Task: estimate the HSE06@PBE result for ordered Cd₀.₅Zn₀.₅S (space group P4̄m2, #115).
Answer: calculated smallest direct gap 2.423 eV

Q: What does EAM (force field) give for niobium (Nb) (under an applied pressure of 6 GPa)?
A: The volume is 17.5 Å³/atom.
Measurements on Nb (Im-3m) at ambient pressure find a volume of 18.56 Å³/atom (diffraction).

Task: estimate the MACE-MPA-0 (machine-learned potential) result for NaCl-type lanthanum monotelluride (-4.5% (111) biaxial strain, out-of-plane dimension fixed).
Answer: energy relative to the unstrained cell 56.30 meV/atom and mean in-plane stress, positive in tension -6.559 GPa

Q: What does DFT-PBEsol give for HAlO₂ (space group Pmn2₁, #31) (remark: without LO-TO splitting)?
A: The highest zone-center phonon is 1971 cm-1.
As measured, HAlO2 (boehmite, orthorhombic, Cmc21) has a highest zone-centre phonon of 3290 cm⁻¹ (powder, 300 K, FTIR).

Q: What does r2SCAN+rVV10 give for MgZnSe2 (space group R-3m)?
A: The electron effective mass is 0.24 m_e.

Q: What does DFT-PBEsol give for BaCu₂Se₂ (space group I4/mmm, #139) (-1% equibiaxial strain in (001))?
A: The energy relative to the unstrained cell is 1.478 meV/atom and the mean in-plane stress, positive in tension is -1.109 GPa.

Q: What does DFT-PBE give for TaAl3 (space group I4/mmm) (on the lattice of HfAl3)?
A: The density of states within about 0.2 eV of the Fermi level is 0.201 states/eV per atom and the mean Fermi velocity is 3.532 10⁵ m/s.

Task: estimate the PET-OMAD-S+D3(BJ) (machine-learned potential) result for ordered ZnS₀.₅Se₀.₅ (space group P4̄m2, #115) (-3% (001) biaxial strain, out-of-plane dimension fixed).
Answer: energy relative to the unstrained cell 19.54 meV/atom and mean in-plane stress, positive in tension -5.575 GPa

Task: estimate the DFT-PBEsol result for La3YN (space group Pm-3m).
Answer: bulk modulus 57 GPa

Q: What does PET-OMAD-S (machine-learned potential) give for NaScS2 (space group R-3m)?
A: The elastic Debye temperature is 433.3 K.

Q: What does PET-MAD-S 1.6 (machine-learned potential) give for KLiSe (space group P4/nmm)?
A: The volume is 24.4 Å³/atom.
In the lab, KLiSe (P4/nmm) shows a volume of 24.62 Å³/atom (diffraction).

Q: What does DFT-PBE give for rock-salt zirconium carbide (under an applied pressure of 12 GPa)?
A: The density of states within about 0.2 eV of the Fermi level is 0.149 states/eV per atom.

Q: What does DFT-PBEsol give for HfSiO4 (space group I41/amd) (remark: doubtful)?
A: The electron effective mass is 3.17 m_e.

Q: What does PET-OMat-S+D3(BJ) (machine-learned potential) give for B₂NP (space group Cm, #8)?
A: The formation energy is -0.44 eV/atom.

Q: What does vdW-DF2 give for Tl₂CdCl₄ (space group I4/mmm, #139) (constrained to the Cs₂CdCl₄ lattice)?
A: The calculated band gap is 2.55 eV.

Task: estimate the DFT-r2SCAN result for calcium carbide (CaC₂) (space group I4/mmm, #139) (+1.6% equibiaxial strain in (100)) (remark: without LO-TO splitting).
Answer: highest zone-center phonon 1895 cm-1
In experiments on unstrained CaC2 (I4/mmm), the highest zone-centre phonon is 1864 cm⁻¹ (powder, Raman at room temperature).

Q: What does AM05 give for B2 TiOs (space group Pm3̄m, #221)?
A: The Drude plasma energy (mean over directions) is 4.650 eV, the resistivity times mean free path, ρλ (mean over directions) is 18.19 10⁻¹⁶ Ω m², the Poisson's ratio (Hill average) is 0.276, the longitudinal speed of sound in a polycrystal is 5.800 km/s, the transverse speed of sound in a polycrystal is 3.228 km/s and the elastic Debye temperature is 441.1 K.

Q: What does PET-OMat-S (machine-learned potential) give for half-Heusler ScNiSb (space group F-43m) (at 7.5 GPa)?
A: The volume is 17.8 Å³/atom.

Task: estimate the PET-OMAD-S (machine-learned potential) result for body-centered tetragonal indium (remark: doubtful: it relaxed to a cell whose proportions differ from the given one's by over 8%).
Answer: volume 25.6 Å³/atom
Experimentally, In (I4/mmm) has a volume of 25.49 Å³/atom (diffraction).

Q: What does SCAN give for InAl2P2As (space group I-4m2)?
A: The hole mass (harmonic mean over directions) is 0.277 m_e, the shear modulus (Hill average) is 33.52 GPa, the Young's modulus (Hill average) is 88.15 GPa, the elastic constant C11 is 146.7 GPa and the elastic constant C12 is 32.54 GPa.

Q: What does mBJ give for boron nitride (BN) (space group F4̄3m, #216) (+1% equibiaxial strain in (110))?
A: The electron effective mass is 0.40 m_e.

Q: What does DFT-PBE give for zinc selenide (ZnSe)?
A: The volume is 23.5 Å³/atom.
As measured, it has a volume of 22.55 Å³/atom (diffraction).

Task: estimate the RPBE result for Sr2ZnN2 (space group I4/mmm) (+2.25% biaxial strain in the (001) plane, other dimensions held).
Answer: electron effective mass 0.34 m_e

Task: estimate the DFT-PBEsol result for aluminum arsenide (AlAs) (uniaxial strain ε = +3% along [110]).
Answer: calculated smallest direct gap 1.645 eV
When unstrained AlAs (cubic, F-43m) is measured, the smallest direct gap is 2.95 eV.

Task: estimate the PBE+D3(BJ) result for potassium hydride (KH) (space group Fm3̄m, #225).
Answer: calculated band gap 3.40 eV

Q: What does optB88-vdW give for Cs₂SnBr₄Cl₂ (space group I4/mmm, #139) (remark: doubtful)?
A: The hole mass (harmonic mean over directions) is 1.094 m_e.

Task: estimate the PET-OMAD-S (machine-learned potential) result for ruthenium(IV) oxide (RuO₂) (space group P4₂/mnm, #136).
Answer: volume 10.3 Å³/atom
Experimentally, RuO2 (P42/mnm) has a volume of 10.45 Å³/atom (diffraction).

Task: estimate the PET-OMAD-S (machine-learned potential) result for ordered BeSe₀.₅S₀.₅ (space group P4̄m2, #115) ((1,1) superlattice).
Answer: mean lattice thermal conductivity at 300 K 86.56 W/(m K), lattice thermal conductivity across the c axis at 300 K 96.70 W/(m K), lattice thermal conductivity along the c axis at 300 K 66.30 W/(m K) and mean lattice thermal conductivity at 300 K with a single isotope of each element 119.0 W/(m K)

Q: What does PET-OMAD-S (machine-learned potential) give for SrAu₂Si₂ (space group I4/mmm, #139)?
A: The elastic constant C44 is 53.63 GPa, the Poisson's ratio (Hill average) is 0.298, the longitudinal speed of sound in a polycrystal is 4.044 km/s, the transverse speed of sound in a polycrystal is 2.168 km/s and the elastic Debye temperature is 268.4 K.

Q: What does DFT-PBEsol give for Rb₂PtC₂ (space group P3̄m1, #164)?
A: The bulk modulus is 40 GPa.

Q: What does DFT-PBEsol give for InBN₂ (space group P4̄m2, #115) (-1% equibiaxial strain in (001))?
A: The lattice constant a is 2.890 Å, the lattice constant c is 4.687 Å, the density is 6.519 g/cm³, the mean distance to the nearest neighbour is 1.768 Å, the shortest distance from In to its first shell of neighbours is 2.111 Å and the longest distance from In to its first shell of neighbours is 2.111 Å.

Task: estimate the DFT-PBEsol result for TiRu2Ta (space group P4/mmm).
Answer: lowest optical phonon at the zone centre (negative if imaginary) 128.5 cm⁻¹, resistivity from phonons at 300 K (in the basal plane) 38.05 μΩ cm, resistivity from phonons at 300 K (along c) 35.72 μΩ cm, electron-phonon coupling constant λ 0.822 and electrons' mean free path at 300 K 4.035 nm